DFT results

1. orthorhombic NiSi2Ti2 (Immm, #71): r2SCAN meta-GGA bulk modulus 173 GPa
2. Cr2F5 (C2/c): r²SCAN+U+rVV10 bulk modulus 54 GPa
3. monoclinic Ba3Ga3N5 (C2/c, #15): r²SCAN+rVV10 bulk modulus 89 GPa
4. monoclinic CuHgInTe3 (Cm, #8): r2SCAN meta-GGA bulk modulus 45 GPa
5. Cu2InGaS4 (I-4): r2SCAN meta-GGA bulk modulus 79 GPa
6. orthorhombic SSi (Cmc2_1, #36): r²SCAN+D4 bulk modulus 30 GPa
7. L12 MnNi3: r2SCAN meta-GGA bulk modulus 190 GPa
8. tetragonal Ag2O8Sr5 (I4/mmm, #139): r2SCAN meta-GGA bulk modulus 99 GPa
9. Y4Co3Cu (Pmm2): DFT (PBEsol) bulk modulus 77 GPa
10. Mg4Fe3GaO4(BO3)4 (Pm): r²SCAN+U bulk modulus 158 GPa
11. rhombohedral ordered Cs0.5K0.5ClO4 (R-3m, #166): r2SCAN meta-GGA bulk modulus 16 GPa
12. hexagonal AuCaP (P6_3/mmc, #194): DFT (PBEsol) bulk modulus 78 GPa
13. hexagonal MgSbScTe (P6_3mc, #186): r²SCAN+rVV10 bulk modulus 58 GPa
14. SnTa2Se4 (Imm2): r²SCAN+rVV10 bulk modulus 52 GPa
15. Lu4MgGe4 (Pnma): r2SCAN meta-GGA bulk modulus 84 GPa
16. Ca3PtZn2 (Pnma): r2SCAN meta-GGA bulk modulus 39 GPa
17. cubic O3Sc2: r²SCAN+rVV10 bulk modulus 186 GPa; vs experiment: bulk modulus = 198 GPa (single crystal, equation of state)
18. triclinic Ag5Au4Mg (P-1, #2): r2SCAN meta-GGA bulk modulus 115 GPa
19. orthorhombic PtTm3 (Pnma, #62): r2SCAN meta-GGA bulk modulus 64 GPa
20. zinc-blende CaTe: r²SCAN+rVV10 bulk modulus 28 GPa; vs experiment: CaTe (NaCl type, Fm-3m): bulk modulus = 42 GPa (mean cation polyhedral modulus, equals crystal's by symmetry)
21. monoclinic IrP2 (P2_1/c, #14): r²SCAN+U+rVV10 bulk modulus 213 GPa
22. betaI-CoLi2O4Si: r²SCAN+U bulk modulus 97 GPa
23. cubic Ag4Li4MgPd6Si16 (F-43m, #216): r2SCAN meta-GGA bulk modulus 70 GPa
24. monoclinic Ge3O8Zn2 (C2/m, #12): r2SCAN meta-GGA bulk modulus 165 GPa
25. tetragonal SeTiW (P4/nmm, #129): r2SCAN meta-GGA bulk modulus 67 GPa
26. orthorhombic MnO8Ra4Ti (Cmmm, #65): r²SCAN+U bulk modulus 94 GPa
27. hexagonal BePd6Sb2 (P-62m, #189): r2SCAN meta-GGA bulk modulus 151 GPa
28. monoclinic RbS3SiTl (C2/m, #12): r²SCAN+rVV10 bulk modulus 21 GPa
29. monoclinic In4La3Mg7 (C2/m, #12): r²SCAN+rVV10 bulk modulus 48 GPa
30. orthorhombic Fe4O5 (Cmcm, #63): r2SCAN meta-GGA bulk modulus 204 GPa; vs experiment: bulk modulus = 188 GPa (high-pressure Fe4O5, powder, 300 K, synchrotron XRD in diamond-anvil cell)
31. monoclinic ordered AgIn0.5Ga0.5O2 (C2/m, #12): r2SCAN meta-GGA bulk modulus 140 GPa
32. tetragonal AlInSrTe4 (P4/nbm, #125): r2SCAN meta-GGA bulk modulus 24 GPa